First-principles data

At the r2SCAN level, Ta$_{4}$C$_{2}$N in R$\bar{3}$m shows an atomic volume of 12.2 A^3/atom.

According to HSEsol, hexagonal YGaO$_{3}$ in P6$_{3}$cm has an atomic volume of 12.0 A^3/atom.

According to r2SCAN, ZrCl in Fm$\bar{3}$m has an atomic volume of 18.1 A^3/atom. When ZrCl (R-3m) is measured, the volume is 22.37 Å³/atom (diffraction).

At the r2SCAN+rVV10 level, In$_{2}$Se in P$\bar{3}$m1 shows an atomic volume of 26.7 A^3/atom.

At the r2SCAN+U level, MnAsO$_{4}$ in P2$_{1}$/c shows an atomic volume of 12.0 A^3/atom. As measured, MnAsO4 (P21/c) has a volume of 11.89 Å³/atom (293 K, diffraction).

At the r2SCAN level, HfNbSi in I4/mmm shows an atomic volume of 17.7 A^3/atom.

According to HSE06, Mn2Sc2O7 in Fd-3m has an atomic volume of 9.9 A^3/atom.

At the MS2 level, PdCu3Ga8 in Pm-3m shows an atomic volume of 16.0 A^3/atom.